compound & symmetry & case & functional & remark & result \\
\hline
Mg2Be17 & R-3m & (21-31) surface & r2SCAN+rVV10 & - & γ$_{surf}$ 1.98 J/m2 \\
orthorhombic Co$_3$NbTi$_2$ & Imma & - & r2SCAN & - & bulk modulus 172 GPa \\
monoclinic Cu$_2$GeTe$_3$(13$\bar{1}$) surface & Cc & - & r2SCAN & - & γ$_{surf}$ 0.34 J/m2 \\
cubic In$_7$Pd$_3$ & Im$\bar{3}$m & - & r2SCAN & - & volumetric mass density 8.69 g/cm3; signed distance to the hull of all other phases (positive above) -24 meV per atom; E$_{coh}$ per atom 3.37 eV/atom; D(E$_F$) 0.17 per eV per atom \\
monoclinic F$_5$Sb(110) surface & C2/c & - & r2SCAN+rVV10 & - & γ$_{surf}$ 0.14 J/m2 \\
monoclinic Ge$_4$Ho$_2$Ta$_3$ & P2$_1$/c & - & r2SCAN & 4f moments left out & total magnetic moment per atom 0.00 μB/atom \\
ZrCoGa & P-62m & (20-21) surface & r2SCAN & - & γ$_{surf}$ 2.00 J/m2 \\
monoclinic GePt$_7$Rh$_{16}$ & Cm & - & r2SCAN & - & bulk modulus 273 GPa \\
cubic BIr$_6$Zr$_2$(110) surface & Fm$\bar{3}$m & - & r2SCAN & - & γ$_{surf}$ 2.89 J/m2 \\
orthorhombic NbO$_4$Ta(010) surface & Cmmm & - & r2SCAN & - & γ$_{surf}$ 0.97 J/m2 \\
tetragonal BeCd$_4$S$_5$ & I$\bar{4}$ & - & a hybrid's calculation of manganese's light (HSE06 ΔSCF on r2SCAN+U's structure, scaled to measurement) & - & E$_{em}$(Mn²⁺) 2.113 eV \\
tetragonal Al$_6$PdSr(101) surface & P4/mmm & - & r2SCAN & - & γ$_{surf}$ 1.13 J/m2 \\